Simulation summary

[SOGGA] Mn3Ge (P63/mmc), at 4 GPa: magnetic moment per atom = 1.07 Bohr magnetons per atom; vs expt.: Mn3Ge (D0_22, I4/mmm) at ambient pressure: saturation moment per atom 0.23 μB (298 K, composition Mn3.4Ge)
[r²SCAN] ScAuAl (P-62c): average volume per atom = 18.4 Å3/atom
[OFR2] Cu₃S₄Sb (No. 38), Ima2-ordered (remark: doubtful: a label or description may not fit the structure that was computed): DOS within ~0.4 eV of E_F = 0.540 states/eV per atom
[HSE06] GaIn₄P₄Sb (No. 44): computed energy gap = 0.77 eV
[PBEsol+SOC] CaO₄Pu (No. 166): largest on-site spin moment = 2.132 μ_B, largest absolute orbital contribution to an atom's magnetic moment = 2.276 μ_B
[mBJ] AgH4WNSe4 (I-4), on the lattice of AgH4WNS4: onset energy of strong light absorption (abs. coeff. 10/μm) = 1.761 eV, optical reflectance for 589 nm light = 33.31 %, refractive index at 589 nm = 2.903, imaginary part of the refractive index at 589 nm = 1.476, refractive index at 193 nm = 1.817, imaginary part of the refractive index at 193 nm = 1.166
[HSEsol] GeHf₃Si₃Zr (No. 6): computed energy gap = 0.00 eV
[PBEsol] SnZn₆ (No. 166): DOS within ~0.2 eV of E_F = 0.293 states/eV per atom
[r²SCAN] Mo₄SeTe₇ (No. 8), under biaxial strain of -3.6% in the (100) plane (remark: doubtful): directional harmonic mean hole mass ⟨1/m_h*⟩⁻¹ = 0.876 m0
[PBEsol] CaCuF6 (R-3): average volume per atom = 12.9 Å3/atom
[PBEsol] FeNi (No. 131), relaxed from P42/mmc: formation enthalpy = -0.04 eV/atom
[PET-OMat-S (machine-learned potential)] Al₂InNi₅ (No. 65): formation enthalpy = -0.36 eV/atom
[HSEsol] CuGa₄Ir₃La₂ (No. 115), under biaxial strain of -2% in the (110) plane: average volume per atom = 18.4 Å3/atom
[PBEsol] Fe2Zn3Ge (P63/mmc): formation enthalpy = 0.23 eV/atom
[PBEsol] MnNbNi₂ (No. 139), FM configuration: average volume per atom = 12.2 Å3/atom
[r²SCAN] CuCNS (P63mc), -1.5% uniaxial strain along [11-20]: average electron effective mass = 0.76 m0
[HSE06] CoNi₅O₈ (No. 216), under biaxial strain of -2% in the (111) plane (remark: doubtful): magnetic moment per atom = 0.07 Bohr magnetons per atom
[PBEsol+D3(BJ)] Hf2NbMo3 (R-3m), -2% biaxial strain in the (0001) plane: average volume per atom = 17.1 Å3/atom
[r2SCAN+rVV10] AlAs₃Ga₄P₂ (No. 44) (remark: doubtful): imaginary part of the refractive index at 589 nm = 0.105
[r²SCAN] In₂Li₂S₆Si (No. 9): average volume per atom = 22.3 Å3/atom; vs expt.: volume 21.87 Å³/atom (296 K, diffraction)
[PBEsol] Ba₂MnNPt (No. 123), under 4 GPa pressure: magnetic moment per atom = 0.00 Bohr magnetons per atom
[mTASK] Hg₂Mg₃S₅ (No. 119): average electron effective mass = 0.40 m0
[r²SCAN] Ba3Cu2P4 (C2/m), on the lattice of Ba3Ag2P4: computed energy gap = 0.00 eV
[SCAN+rVV10] CdCl₈Cu₄Hg (No. 38), lattice fixed to that of Cu₄CdHgBr₈: directional harmonic mean hole mass ⟨1/m_h*⟩⁻¹ = 1.386 m0
[r²SCAN] MgSc2Ge2 (P4/mbm), +1.5% shear strain between [001] and [110]: ⟨d_NN⟩ = 2.649 Å, minimum first-shell distance around Mg = 2.752 Å, maximum first-shell bond length around magnesium = 2.752 Å
[r2SCAN+rVV10] BSbSe (No. 166), biaxially strained by +4.5% in the (0001) plane, cell otherwise fixed: ⟨d_NN⟩ = 2.527 Å, minimum first-shell distance around Se = 2.739 Å, maximum first-shell bond length around selenium = 2.739 Å
[WC] Al₃In₂P₄Sb (No. 44): formation enthalpy = -0.34 eV/atom
[HSE06] CaIn₂O₆Si (No. 9), under biaxial strain of -1.2% in the (001) plane: computed E_g^dir = 3.868 eV
[r²SCAN] AuBiSn₂ (No. 11) (remark: doubtful: it relaxed to a cell whose proportions differ from the given one's by over 8%): average volume per atom = 25.9 Å3/atom
[HSE06] Cd₃S₃Se₂Zn₂ (No. 44): average volume per atom = 24.4 Å3/atom
[r²SCAN] AuGaPd₂ (No. 131): density = 12.87 g/cm3, ⟨d_NN⟩ = 2.657 Å, lattice parameter a = 6.563 Å, unit-cell parameter c = 5.745 Å, avg. NN distance at the Ga site (14 neighbors) = 2.867 Å
[PET-OMat-S (machine-learned potential)] HfSb (Fm-3m): total-energy difference E − E_P63/mmc = 117.8 meV per atom